Q: What does r²SCAN give for the (11-20) surface of Al2GaP2As (P3m1) (7.8 Å film)?
A: The ionization potential is 5.76 eV.

Q: What does DFT-LDA give for a neutral Mo vacancy (VMo) in WMoO₄ (P6̄m2) (24-atom cell, chemical potentials of the pure elements) (remark: doubtful: it includes the strain energy of another functional's geometry)?
A: The formation energy is 6.90 eV.

Q: What does SCAN give for a 2D sheet of MgAl₂H₈ (P3̄m1) (layer number N = 1) (remark: doubtful: it includes the strain energy of another functional's geometry)?
A: The formation energy is -0.06 eV per atom.

Task: estimate the GGA-PBE result for Zn incorporated on the Mg sublattice (ZnMg) in MgAg₃ (Cmmm) (site fraction 1/8).
Answer: lattice constant a 5.840 Å, lattice constant b 8.159 Å, lattice constant c 3.021 Å, mean distance from the doped site to its 12 nearest neighbours 2.916 Å and change in volume per atom -0.769 %

Q: What does r²SCAN give for a Hf₂VRh(110) slab (P4/mmm) (9.1 Å thick)?
A: The theoretical band gap is 0.00 eV.

Q: What does PBE+D3(BJ) give for O incorporated on the N sublattice (ON) in Ge₃N₄ (I4̄3d) (site fraction 1/16)?
A: The substitution energy is -0.47 eV.

Q: What does PBE0@PBE give for a monoclinic GaAlO₃(100) slab (11.8 Å thick)?
A: The theoretical band gap is 5.49 eV.
In the lab, GaAlO3 (alloy, R-3c) shows a band gap of 6.45 eV (film, XPS energy-loss onset).

Task: estimate the HSE06@PBE result for the (11-20) surface of Li2ZrMoO6 (R-3) (7.6 Å film).
Answer: electron affinity 4.04 eV

Q: What does PBE+D3(BJ) give for BaSn₃ (P6₃/mmc)?
A: The density of states within about 0.2 eV of the Fermi level is 0.423 states/eV per atom.

Task: estimate the HSE06@PBE result for Zn₂GaAl₂InO₈ (C2/m).
Answer: theoretical band gap 3.94 eV

Q: What does PBE+D3(BJ) give for Sn substituting for As (site 1 of 2) in Al5P3As2 (R3m) (1 in 8) (remark: doubtful: it includes the strain energy of another functional's geometry)?
A: The substitution energy is 2.43 eV.

Q: What does GGA-PBEsol give for a CuZnAl₄(100) slab (I422) (12.4 Å thick)?
A: The theoretical band gap is 0.00 eV.

Q: What does GGA-PBEsol give for GaAlNAs (P3m1)?
A: The density of states within about 0.4 eV of the Fermi level is 0.148 states/eV per atom.

Q: What does PET-MAD-S 1.6 (machine-learned potential) give for InWO₃ (Pm3̄m)?
A: The elastic Debye temperature is 467.8 K.

Q: What does GGA-PBE give for Pd incorporated on the Au sublattice (PdAu) in YAu₄Ag (F4̄3m) (site fraction 1/16)?
A: The density of states within about 0.4 eV of the Fermi level is 0.446 states/eV per atom.

Task: estimate the PBE+D3(BJ) result for a sheet of HfSTe (P3m1) (5 layers) (remark: doubtful).
Answer: work function 4.81 eV

Task: estimate the r²SCAN result for ThPd₂H₂ (P6/mmm).
Answer: lattice constant a 4.651 Å, lattice constant c 3.622 Å, density 10.94 g/cm³, mean distance to the nearest neighbour 1.986 Å and shortest distance between two atoms 1.811 Å

Task: estimate the GGA-PBEsol result for a ZrTiSi₂(010) slab (Pmc2₁) (15.5 Å thick) (remark: doubtful: it includes the strain energy of another functional's geometry).
Answer: surface energy 2.54 J/m²

Task: estimate the MACE-MPA-0 (machine-learned potential) result for neutral interstitial Ta (Taᵢ) in Li₅TaO₅ (C2/m) (33-atom cell, chemical potentials of the pure elements).
Answer: formation energy 4.80 eV

Task: estimate the GGA-PBEsol result for the (110) surface of zinc-blende GaN (F-43m) (4.8 Å film).
Answer: electron affinity 4.33 eV
Experimentally, GaN (P63mc) has an electron affinity of 4.11 eV (n-type).

Q: What does RPBE give for a NaMoO₂(112̄0) slab (R3̄m) (5.6 Å thick) (remark: doubtful: the gap is so narrow that the bands may be crossed or inverted)?
A: The theoretical band gap is 0.07 eV.

Q: What does PBE+D3(BJ) give for Li incorporated on the Sn sublattice (LiSn) in tetragonal SnO (site fraction 1/16)?
A: The density of states within about 0.4 eV of the Fermi level is 0.093 states/eV per atom.

Q: What does GGA-PBE give for the (100) surface of Si3CGe2 (I-4m2) (3.6 Å film)?
A: The electron affinity is 4.25 eV.

Q: What does HSE06@PBE give for AgP₂SbSe₆ (C2)?
A: The theoretical smallest direct gap is 1.726 eV.

Task: estimate the LDA (VWN) result for ReSTe (P63mc).
Answer: theoretical band gap 0.00 eV

Task: estimate the r²SCAN result for ScAl₄InN₆ (C2/m).
Answer: hole mass (harmonic mean over directions) 0.491 m_e

Q: What does GGA-PBE give for an In₂GaAs₃(100) slab (Imm2) (8.5 Å thick)?
A: The mean distance to the nearest neighbour is 2.545 Å, the distance between the film's outermost nuclei is 6.989 Å and the shortest distance between two atoms is 2.464 Å.

Task: estimate the r²SCAN result for a neutral Si vacancy (site 3 of 3) in Ge5Si3 (P3m1) (32-atom cell, Si-rich) (remark: doubtful: it includes the strain energy of another functional's geometry).
Answer: formation energy 2.70 eV

Task: estimate the r²SCAN result for an AgCoO₂(112̄0) slab (R3̄m) (7.1 Å thick).
Answer: theoretical smallest direct gap 0.284 eV

Q: What does GGA-PBE give for W incorporated on the Hf sublattice (WHf) (12-fold site) in Ca₃Hf₃Al₂C₂ (P4̄m2) (with 16.7% tungsten)?
A: The density of states within about 0.4 eV of the Fermi level is 0.461 states/eV per atom.

Task: estimate the DFT-LDA result for a CoNi₂Al₃(010) slab (P2₁/m) (4.0 Å thick) (remark: doubtful: it includes the strain energy of another functional's geometry).
Answer: surface energy 2.25 J/m²

Task: estimate the GGA-PBEsol result for neutral antisite Mg on the Ge sublattice (MgGe) in Mg₂GeSiO₆ (R3) (40-atom cell, chemical potentials of the pure elements) (remark: doubtful: it includes the strain energy of another functional's geometry).
Answer: formation energy 2.77 eV